Calculated properties

| compound | symmetry | system | experiment | functional | result |
|---|---|---|---|---|---|
| CeCr2Al20 | Fd-3m, cubic | - | - | r2SCAN | r.m.s. velocity on the Fermi surface 3.11 10⁵ m/s; unscreened plasma frequency along a 2.70 eV; ωp,b 2.70 eV; plasma frequency ωp along c 2.70 eV |
| Ba3In2O6 | I4/mmm | - | band gap 2.8 eV (tetragonal, powder) | DD-r2SCANH with spin-orbit coupling | calculated band gap 3.01 eV |
| hexagonal antiperovskite Ba3SbN | - | start: r²SCAN | - | G₀W₀@r2SCAN | minimum direct G0W0 band gap (r2SCAN starting point) 1.58 eV; difference between the direct and fundamental band gaps (G0W0 from r2SCAN) 0.00 eV |
| CsRbS | P4/nmm, tetragonal | - | - | r2SCAN+rVV10 | theoretical density 3.71 g cm⁻³; formation energy with respect to competing phases 32 meV per atom; E_coh 2.80 eV/atom |